Computed values

CuAlSn2O6 (space group R3, no. 146) (P = 16 GPa) was studied in BLYP, where its density of states within about 0.2 eV of the Fermi level equals 0.729 states/eV per atom.

Pb2HgSSe2 (space group Imm2, no. 44) was studied in DFT-r2SCAN, where its formation energy equals -0.46 eV/atom.

Measurements on unstrained BN (hexagonal, AA' stacking, P63/mmc) find a highest zone-centre phonon of 1366 cm⁻¹ (Raman spectroscopy). Within DFT-PBEsol, w-boron nitride (space group P63mc, no. 186) (under uniaxial strain of -4.5% in the [11-20] direction) (remark: without LO-TO splitting) is found to have a highest zone-center phonon frequency of 1156 cm-1.

Within DFT-PBEsol, CuHg2InTe4 (space group Cm) (+3.6% biaxial strain in the (010) plane, other dimensions held) is found to have a lowest optical phonon at the zone centre (negative if imaginary) of 25.24 cm⁻¹.